YAlO3 in No. 74, -2% [100] uniaxial strain by DD-r2SCANH+SOC → calculated band gap 7.23 eV
AuAg2Zn in No. 123 by rMS-RPBEl → calculated band gap 0.00 eV
Cd5Se3Te2 in No. 160 by PBEsol+D3(BJ) (remark: doubtful: the gap is so narrow that the bands may be crossed or inverted) → calculated band gap 0.04 eV [experimental value: CdSe0.6Te0.4 (hexagonal, P63mc): band gap 1.55 eV (film, optical absorption)]
Cu2CoIrS4 in No. 6 by r2SCAN+rVV10 → calculated band gap 0.73 eV
Y6BiO12 in R-3, -0.8% uniaxial strain along [0001] by HSE → calculated band gap 0.00 eV
InAl2As2Sb in No. 6, in the unit cell of GaAl2As2Sb by HSE → calculated band gap 0.98 eV
InN in No. 216, ε = +2.4% along [111], all other strain components zero by LDA (VWN) → calculated band gap 0.00 eV [experimental value: unstrained InN (zincblende, F-43m): band gap 0.61 eV (direct)]
Ag4C2S3O3 in No. 6 by HSE → calculated band gap 2.63 eV
In6AsPS4 in C2/m by HSE → calculated band gap 0.00 eV
Au2Al in No. 12 by HISS (remark: doubtful: it relaxed to a cell whose proportions differ from the given one's by over 8%) → calculated band gap 0.00 eV [experimental value: Au2Al (phase not stated): band gap 0 eV (metallic, no gap)]
HfNbWC2 in No. 160 by N12 → calculated band gap 0.00 eV
InIBr2 in Cm by B1WC → calculated band gap 3.08 eV